Computed values

Crystal & Space group & System & Theory & Remark & Result & observed \\
\hline
ordered Cd$_{0.75}$Zn$_{0.25}$S$_{0.25}$Te$_{0.75}$ & Amm2 & - & PBEsol & - & E$_f$ -0.4 eV per atom & - \\
Mg$_2$C$_3$ & C2/m & +3% (100) biaxial strain & r2SCAN+rVV10 & - & cell volume per atom 11 Å^3/atom & - \\
wurtzite ZnS & - & under uniaxial strain of -0.8% in the [11-20] direction & DD-RSH-CAM & - & computed lowest direct band-gap energy E$_{dir}$ 3.993 eV & unstrained ZnS (2H, P63mc): band gap 3.91 eV (2 K, gap at Gamma) \\
Sr3CaS2O2 & P4/mmm & - & SG4 & - & CBM effective mass 0.40 m₀ & - \\
ordered Mg$_{0.25}$Hg$_{0.75}$S$_{0.5}$Te$_{0.5}$ & R3m & -1% (0001) biaxial strain & r²SCAN & - & cell length a 4.358 angstrom; length of lattice vector c 43.51 angstrom; density 6.582 g/cm³; avg. NN distance r$_{NN}$ 2.636 angstrom; smallest first-neighbour distance of sulfur 2.532 angstrom; largest S–ligand distance in the first coordination shell 2.628 angstrom & - \\
MgIn2O4 & P21/m & - & r²SCAN & - & one-third of the trace of the high-frequency dielectric tensor 3.806; polarization-averaged long-wavelength refractive index 1.951 & - \\
Al$_3$CdRu$_2$ & Cmmm & - & LAK & doubtful: it includes the strain energy of another functional's geometry & E$_f$ -0.4 eV per atom & - \\
Sr2Cu2In & Immm & - & r²SCAN & - & average DOS within approximately ±0.2 eV of the Fermi level 0.485 states/eV per atom; Drude ħω_p (rms average over x, y and z) 3.750 eV; ρ × λ (directional average) 21.78 10⁻¹⁶ Ω m² & - \\
RbBrF$_6$ & R-3m & -1.5% (10-10) biaxial strain & r2SCAN+D3(BJ)-ATM & - & computed energy band gap 4.2 eV & - \\
TiAg$_2$BeS$_4$ & I-42m & under uniaxial strain of -1% in the [100] direction & PBEsol & - & wavenumber of the lowest-lying optical phonon at the Brillouin zone centre (negative if imaginary) 45.71 cm⁻¹ & - \\
CaMo2O4 & I41/amd & +1.2% uniaxial strain along [100] & SOGGA11 & - & cell volume per atom 12 Å^3/atom & - \\
ZrTlLiF$_6$ & P312 & - & mTASK & - & computed energy band gap 7.5 eV & - \\
ThCr2Si2-type SrCo2Si2 & I4/mmm & - & HSE12s & - & computed energy band gap 0.0 eV & - \\
CuPd$_2$Zn & Fm-3m & - & PBEsol & - & average DOS within approximately ±0.2 eV of the Fermi level 0.173 states/eV per atom; mean magnitude of the group velocity on the Fermi surface 9.590 10⁵ m/s & - \\
3R-InAgO$_2$ & - & under uniaxial strain of -1.2% in the [1-100] direction & PET-OMat-S (machine-learned potential) & without LO-TO splitting & maximum zone-center phonon frequency (no LO-TO splitting) 564 cm⁻¹ & unstrained InAgO2 (3-layer polytype, R-3m): highest zone-centre phonon 614 cm⁻¹ (powder, Raman) \\
half-Heusler IrNbGe & - & - & PET-OMat-S (machine-learned potential) & - & arithmetic mean of the Voigt and Reuss shear moduli 71.17 GPa; polycrystalline Young's modulus (Hill) 189.7 GPa; elastic stiffness coefficient c$_{11}$ 263.8 GPa; elastic stiffness coefficient c$_{12}$ 152.1 GPa; elastic stiffness coefficient c$_{44}$ 83.70 GPa; ν$_H$ 0.333 & - \\
ZnIr$_2$Mo & P4/mmm & - & vdW-DF-cx & - & wavenumber of the lowest-lying optical phonon at the Brillouin zone centre (negative if imaginary) 115.8 cm⁻¹ & - \\
ordered Si$_{2.5}$Ge$_{0.5}$C$_2$ & I-4 & - & LDA & - & cell volume per atom 12 Å^3/atom & - \\
NiNbSi & I4/mmm & at the lattice parameters of ZrNiSi & r²SCAN & - & phonon contribution to the basal-plane electrical resistivity at 300 K 48.15 μΩ-cm; c-axis electron-phonon resistivity at 300 K 29.47 μΩ-cm; dimensionless electron–phonon coupling λ$_{el}$-ph 0.348; electron mean free path λ (300 K) 3.836 nm & - \\
SnIn$_2$BeAs$_2$P$_2$ & C2 & - & PBEsol & - & cell volume per atom 24 Å^3/atom & - \\
Zn$_3$S$_2$Te & R3m & - & Stillinger-Weber (force field) & - & compression modulus 106 GPa & - \\
powellite (MoCaO$_4$) & - & +1% (110) biaxial strain & HSE06 & - & computed lowest direct band-gap energy E$_{dir}$ 4.839 eV & unstrained MoCaO4 (I41/a): band gap 4.76 eV (single crystal, optical absorption edge) \\
AlCuCa & P-62m & - & r2SCAN+SOC & - & E$_f$ -0.2 eV per atom & - \\
Mo$_3$TaW$_2$ & Cmm2 & - & MN15-L & - & average DOS within approximately ±0.2 eV of the Fermi level 0.458 states/eV per atom & - \\
Nb$_5$Mn$_2$ & R-3m & - & SevenNet-l3i5 (machine-learned potential) & - & elastic stiffness coefficient c$_{44}$ 18.55 GPa; ν$_H$ 0.429; polycrystalline longitudinal elastic wave velocity v$_l$ 5.106 km/s; v$_t$ (polycrystal) 1.797 km/s; elastic Debye temperature θ$_D$ 240.6 K & - \\
NbS & P-6m2 & -1% (10-10) biaxial strain & PBEsol & - & wavenumber of the lowest-lying optical phonon at the Brillouin zone centre (negative if imaginary) 374.1 cm⁻¹ & - \\
β-ErH2 & Fm-3m & - & LDA+U & - & cell volume per atom 11 Å^3/atom & volume 11.20 Å³/atom (diffraction) \\
RhMn$_3$ & Pm-3m & +0.75% (001) biaxial strain & HSE06 & doubtful: the cell isn't fully relaxed & cell volume per atom 13 Å^3/atom & - \\
In2Al2P3As & P-4m2 & +3% uniaxial strain along [110] & DD-r2SCANH & - & computed energy band gap 2.0 eV & - \\
MoWTaAg & Cmm2 & - & r²SCAN & - & E$_f$ 0.3 eV per atom & - \\
ZrPtS3Te & P3m1 & - & LDA & - & E$_f$ -1.1 eV per atom & - \\
InGeTe$_3$ & R-3 & - & DD-r2SCANH & - & computed energy band gap 1.3 eV & - \\